{"compound": "AlGa3Te3Se", "space_group": "Cm", "method": "MACE-MPA-0+D3(BJ) (machine-learned potential)", "cell volume per atom [Å3/atom]": 27.9}
{"compound": "SrGaAlSe₄", "space_group": "P4/nbm", "method": "SG4", "cell volume per atom [Å3/atom]": 25.8}
{"compound": "Ta2GaCl6", "space_group": "C2/m", "method": "r2SCAN+rVV10", "cell volume per atom [Å3/atom]": 23.1}
{"compound": "RuCoSi₄", "space_group": "R-3m", "system": "at 20 GPa", "method": "PBEsol", "cell volume per atom [Å3/atom]": 12.5}
{"compound": "NiCu₆", "space_group": "C2/m", "system": "+1.5% uniaxial strain along [010]", "method": "HSE06", "cell volume per atom [Å3/atom]": 11.7}
{"compound": "LaNa₃S₃", "space_group": "R-3", "method": "r2SCAN", "cell volume per atom [Å3/atom]": 25.6}
{"compound": "PbSrInSbO6", "space_group": "F-43m", "method": "HSE06", "cell volume per atom [Å3/atom]": 13.6}
{"compound": "BaAu", "space_group": "Pnma", "method": "PBEsol", "cell volume per atom [Å3/atom]": 31.7, "expt.": "volume = 32.83 Å³/atom (diffraction)"}
{"compound": "RbNaPb2Sb2", "space_group": "P3m1", "method": "HSE06", "cell volume per atom [Å3/atom]": 36.9}
{"compound": "Mg₂Zn₃S₂Te₃", "space_group": "R3m", "method": "HSE06", "cell volume per atom [Å3/atom]": 26.7}
{"compound": "ZnS2O7", "space_group": "P-1", "method": "SevenNet-l3i5 (machine-learned potential)", "cell volume per atom [Å3/atom]": 14.1}
{"compound": "PtCu₃", "space_group": "Pm-3m", "system": "+2% biaxial strain in the (110) plane", "method": "PET-MAD-S 1.6 (machine-learned potential)", "cell volume per atom [Å3/atom]": 12.8}
{"compound": "K₂HgSnS₄", "space_group": "C2", "method": "r2SCAN", "cell volume per atom [Å3/atom]": 28.0}
{"compound": "Sr₄Zn₃Si", "space_group": "Pmm2", "method": "r2SCAN", "cell volume per atom [Å3/atom]": 30.6}
{"compound": "NiPt", "space_group": "Pmma", "system": "at 9 GPa", "method": "EAM (force field)", "cell volume per atom [Å3/atom]": 12.0}
{"compound": "Sc₃Zr₂Co₂", "space_group": "C2/m", "system": "at 12 GPa", "method": "r2SCAN", "cell volume per atom [Å3/atom]": 17.4}
{"compound": "C₅H₁₃Cl₃N₂Mg", "space_group": "P2₁", "method": "HSE06+D3", "cell volume per atom [Å3/atom]": 11.1}
{"compound": "epsilon-Fe", "system": "+2% uniaxial strain along [1-100]", "method": "TM", "cell volume per atom [Å3/atom]": 10.0, "expt.": "unstrained Fe (Im-3m): volume = 11.64 Å³/atom (10 K, diffraction)"}
{"compound": "CsRbAg₂SSe", "space_group": "Amm2", "method": "PET-MAD-S 1.6+D3(BJ) (machine-learned potential)", "cell volume per atom [Å3/atom]": 35.5}
{"compound": "Y₅O₇", "space_group": "C2/m", "system": "+4.5% uniaxial strain along [010]", "method": "r2SCAN", "cell volume per atom [Å3/atom]": 14.0}
{"compound": "Mo2CoNi2Si4", "space_group": "P3m1", "method": "HSE06", "cell volume per atom [Å3/atom]": 13.7}
{"compound": "Au₄CuZnGa₂", "space_group": "P4/mmm", "method": "PBEsol", "cell volume per atom [Å3/atom]": 15.6}
{"compound": "Ga₂Al₂PAs₃", "space_group": "P3m1", "system": "+2% uniaxial strain along [0001]", "method": "SCAN", "cell volume per atom [Å3/atom]": 22.5}
{"compound": "Sr₂NaO₂I", "space_group": "R-3m", "method": "PBEsol", "cell volume per atom [Å3/atom]": 24.9}
{"compound": "ZnCs₂CdF₆", "space_group": "P4/mmm", "system": "at 3 GPa", "method": "HSE06", "cell volume per atom [Å3/atom]": 16.2}
{"compound": "AgCu5", "space_group": "P-62m", "method": "r2SCAN", "cell volume per atom [Å3/atom]": 12.5}
{"compound": "InBPSb", "space_group": "Pmmm", "method": "PET-OMAD-S (machine-learned potential)", "cell volume per atom [Å3/atom]": 18.9}
{"compound": "Pt₂CuAl", "space_group": "P4/mmm", "method": "EAM (force field)", "remark": "doubtful: it relaxed to a cell whose proportions differ from the given one's by over 8%", "cell volume per atom [Å3/atom]": 14.0}
{"compound": "VCu₂Ge", "space_group": "I4/mmm", "system": "+2% uniaxial strain along [110]", "method": "SevenNet-0 (machine-learned potential)", "cell volume per atom [Å3/atom]": 13.3}
{"compound": "LuLiSSe", "space_group": "C2/m", "method": "PET-OMat-S+D3(BJ) (machine-learned potential)", "cell volume per atom [Å3/atom]": 21.8}
{"compound": "C₁₃H₁₆Ru", "space_group": "P-1", "system": "at 4 GPa", "method": "rVV10", "cell volume per atom [Å3/atom]": 7.2, "expt.": "C13H16Ru (P-1) at ambient pressure: volume = 8.54 Å³/atom (100 K, diffraction)"}
{"compound": "As₂Te₃", "space_group": "C2/m", "method": "PBEsol+D3(BJ)", "cell volume per atom [Å3/atom]": 25.8}